Computed values

Calculations on a substitutional W impurity at the Zr site in ScHfZr2N in P2/m (1/12 substitution) with r²SCAN yield an a-axis length of 4.417 Å, a lattice parameter b of 4.627 Å, a lattice parameter c of 4.532 Å, an average distance from the impurity site to the 2 nearest atoms of 2.206 Å and a ΔV_atom/V_atom of -1.635 %.

Calculations on Y8GaTe4S3 in R-3m with r²SCAN yield an a-axis length of 8.239 Å and a lattice parameter c of 21.05 Å.

Calculations on Pb substituting for Al (site 7 of 7) in Ti5Al11 in P4mm (1 in 22) with r²SCAN yield an a-axis length of 3.930 Å, a lattice parameter c of 16.59 Å, an average distance from the impurity site to the 12 nearest atoms of 2.918 Å and a ΔV_atom/V_atom of 2.156 %.

Calculations on TaNbCN in P3m1 with r²SCAN yield an a-axis length of 3.026 Å and a lattice parameter c of 16.46 Å.

Calculations on a substitutional Cd impurity at the Mg site in MgLaCuGa2 in I-4m2 (1/5 substitution) with r²SCAN yield an a-axis length of 4.323 Å, a lattice parameter c of 10.94 Å, an average distance from the impurity site to the 4 nearest atoms of 2.623 Å and a ΔV_atom/V_atom of -0.015 %.

Calculations on LaAuS2 in Pnnm with r²SCAN yield an a-axis length of 6.271 Å, a lattice parameter b of 7.373 Å and a lattice parameter c of 4.453 Å.

Calculations on ordered GaP0.8Sb0.2 in Cm with r²SCAN yield an a-axis length of 6.838 Å, a lattice parameter b of 3.948 Å and a lattice parameter c of 16.32 Å.

With r²SCAN, we obtain for a substitutional Mg impurity at the Co site in Ca3ScCoO6 in R-3c (1/4 substitution) an a-axis length of 9.260 Å, a lattice parameter c of 10.61 Å, an average distance from the impurity site to the 6 nearest atoms of 2.043 Å and a ΔV_atom/V_atom of 3.675 %.

Calculations on a sheet of NiTeS with r²SCAN yield an a-axis length of 3.535 Å and a vertical height h between the lowest and highest atoms of 2.552 Å.

Calculations on a substitutional Cr impurity at the Mo site in Na2MoO4 in Fddd (1/4 substitution) with r²SCAN yield an a-axis length of 6.330 Å, a lattice parameter b of 10.23 Å, a lattice parameter c of 12.62 Å, an average distance from the impurity site to the 4 nearest atoms of 1.643 Å and a ΔV_atom/V_atom of -2.244 %.

Calculations on tetradymite-type Sb2SeTe2 in R-3m with r2SCAN+rVV10 yield an a-axis length of 4.198 Å and a lattice parameter c of 30.45 Å. As measured, it has a = 4.178, c = 29.896 Å (rhombohedral tetradymite, 300 K, hexagonal setting, powder XRD).

With r²SCAN, we obtain for RuAl2 in I4/mmm an a-axis length of 3.123 Å and a lattice parameter c of 8.434 Å.

Calculations on Ru5Rh7 in P2/m with r²SCAN yield an a-axis length of 5.367 Å, a lattice parameter b of 3.785 Å and a lattice parameter c of 8.486 Å.

With r²SCAN, we obtain for a substitutional Zr impurity at the Ti site (next to 12 Mn and 4 Ti) in Ti3Mn8Ga in P3m1 (1/9 substitution) an a-axis length of 4.696 Å, a lattice parameter c of 7.749 Å, an average distance from the impurity site to the 16 nearest atoms of 2.834 Å and a ΔV_atom/V_atom of 1.203 %.

Calculations on a substitutional Li impurity at the Mg site in Mg4LaZn8 in C2/m (1/8 substitution) with r²SCAN yield an a-axis length of 10.69 Å, a lattice parameter b of 9.318 Å, a lattice parameter c of 5.190 Å, an average distance from the impurity site to the 14 nearest atoms of 2.999 Å and a ΔV_atom/V_atom of -0.836 %.

With r2SCAN+D3(BJ), we obtain for a substitutional Sn impurity at the In site (site 1 of 4) in ordered InSe0.75S0.25 in R3m (1/16 substitution) an a-axis length of 3.999 Å, a lattice parameter c of 50.23 Å, an average distance from the impurity site to the 4 nearest atoms of 2.761 Å and a ΔV_atom/V_atom of 0.875 %.

With r2SCAN+D3(BJ), we obtain for a substitutional Y impurity at the Bi site (site 3 of 3) in tsumoite (BiTe) (1/18 substitution) an a-axis length of 4.427 Å, a lattice parameter c of 24.33 Å, an average distance from the impurity site to the 3 nearest atoms of 3.173 Å and a ΔV_atom/V_atom of -0.746 %.

With r2SCAN+D3(BJ), we obtain for a substitutional I impurity at the Cl site (site 2 of 2) in InClBr2 in P1 (1/8 substitution) an a-axis length of 6.647 Å, a lattice parameter b of 6.686 Å, a lattice parameter c of 6.725 Å, an average distance from the impurity site to the 2 nearest atoms of 2.863 Å and a ΔV_atom/V_atom of 2.131 %.

Calculations on a substitutional Pt impurity at the Fe site in Heusler MnFe2Si (1/16 substitution) with PBEsol yield an a-axis length of 5.560 Å, an average distance from the impurity site to the 8 nearest atoms of 2.495 Å and a ΔV_atom/V_atom of 2.092 %.

Calculations on K2AgNiBr6 in R-3 with PBEsol yield an a-axis length of 7.311 Å, a lattice parameter c of 17.33 Å, a ρ of 4.496 g/cm3, a mean nearest-neighbour (NN) spacing of 2.650 Å and a shortest interatomic distance of 2.453 Å.

With PBEsol, we obtain for stannite-type Ag2ZnSnS4 an a-axis length of 5.477 Å and a lattice parameter c of 11.87 Å. In experiments on Ag2ZnSnS4 (I-42m), a = 5.786, c = 10.829 Å (pirquitasite, stannite type).

With r²SCAN, we obtain for V substituting for Ti in TiTa2Nb5 in I4/mmm (1 in 4) an a-axis length of 4.657 Å, a lattice parameter c of 13.13 Å, an average distance from the impurity site to the 8 nearest atoms of 2.797 Å and a ΔV_atom/V_atom of -0.587 %.

With r²SCAN, we obtain for a substitutional Na impurity at the Mg site (site 2 of 2) in ordered Mg0.75Zn0.25O in C2/c (1/12 substitution) an a-axis length of 10.40 Å, a lattice parameter b of 5.966 Å, a lattice parameter c of 5.213 Å, an average distance from the impurity site to the 6 nearest atoms of 2.225 Å and a ΔV_atom/V_atom of 1.054 %.

With r²SCAN, we obtain for a substitutional S impurity at the O site in quadruple perovskite LaRu4Cu3O12 (1/24 substitution) an a-axis length of 7.512 Å, an average distance from the impurity site to the 3 nearest atoms of 2.145 Å and a ΔV_atom/V_atom of 2.448 %.